Calculated properties

At the r2SCAN meta-GGA level, orthorhombic RbP4N7 [No. 62] shows a calculated Kane energy parameter of the lowest vertical band-to-band transition of 0.01 eV.
According to LDA against the same mixture, LuY2BeB5 [Amm2] (compare: mixture) has a ΔE_LDA vs. competing-phase mixture of 76 meV per atom.
According to r2SCAN meta-GGA, trigonal cobalt telluride (CoTe2) [No. 164] has a r2SCAN resistivity of a square wire of width 8 nm at 300 K of 36.5 μΩ-cm.
At the HSE06 hybrid DFT level, In5As3Te3 [Pmm2] shows a volume of 32.2 Å3/atom.
At the r2SCAN meta-GGA level, orthorhombic ScPO4 [No. 63] shows an enthalpy of formation of -3.10 eV/atom.
At the r2SCAN meta-GGA level, hexagonal La3BN3F3 [No. 176] shows a volume of 15.0 Å3/atom.
At the r2SCAN+D4 level, orthorhombic TeBr2 [No. 63] shows a volume of 33.4 Å3/atom.
At the DFT (PBEsol) level, A15 V3Pt [No. 223] shows a volume of 13.4 Å3/atom. In the lab, V3Pt (Pm-3n) shows a volume of 13.95 Å³/atom (diffraction).